First-principles data

Task: estimate the r2SCAN result for TiCo2Al [P4/mmm] (uniaxial strain ε = -1.5% along [001]).
Answer: average DOS within approximately ±0.2 eV of the Fermi level 0.295 states/eV per atom, average Fermi velocity 4.449 10⁵ m/s, spin polarization near EF 93.07 %, largest local magnetic moment (spin contribution) 0.858 μB, E(ε) − E(0) 1.758 meV atom⁻¹ and σ (uniaxial, tension positive) -3.284 GPa
In the lab, unstrained TiCo2Al (Fm-3m) shows an ordered moment of 0.35 μB (for Co).

Q: What does WC give for Ag2AuSn [P3m1] (remark: doubtful)?
A: The average DOS within approximately ±0.2 eV of the Fermi level is 0.303 states/eV per atom.

Task: estimate the AM05+SOC result for fluorite-type CoSi2.
Answer: average DOS within approximately ±0.2 eV of the Fermi level 0.351 states/eV per atom and average Fermi velocity 7.332 10⁵ m/s

Task: estimate the r2SCAN result for TiZrN2 [P4/mmm] (at a pressure of 4 GPa).
Answer: average DOS within approximately ±0.2 eV of the Fermi level 0.405 states/eV per atom and average Fermi velocity 7.518 10⁵ m/s

Q: What does PBE give for Ag2Sb2O3Se3 [R3] (at 4 GPa)?
A: The average DOS within approximately ±0.2 eV of the Fermi level is 0.087 states/eV per atom.

Task: estimate the LDA result for rutile WO2 [P42/mnm].
Answer: average DOS within approximately ±0.2 eV of the Fermi level 0.250 states/eV per atom, VRH shear modulus G 159.2 GPa, Young's modulus (Voigt–Reuss–Hill average) 411.7 GPa, elastic stiffness coefficient c11 474.5 GPa, elastic stiffness coefficient c12 371.1 GPa and elastic stiffness coefficient c13 184.7 GPa

Task: estimate the PBE result for AgGeN [P63mc] (remark: doubtful).
Answer: average DOS within approximately ±0.2 eV of the Fermi level 0.046 states/eV per atom

Task: estimate the WC result for Fe2Co3Ni3 [Pmmm].
Answer: average DOS within approximately ±0.2 eV of the Fermi level 0.805 states/eV per atom, spin polarization near EF -58.27 % and largest local magnetic moment (spin contribution) 2.730 μB